Calculated properties

Crystal	Symmetry	Functional	Theoretical electronic band gap [eV]	expt.
Sc₄PdAg₃	P4/mmm	AM05	0.00	-
FeSi-type ruthenium monosilicide	P2₁3	r2SCAN	0.29	band gap 0.31 eV (activated resistivity)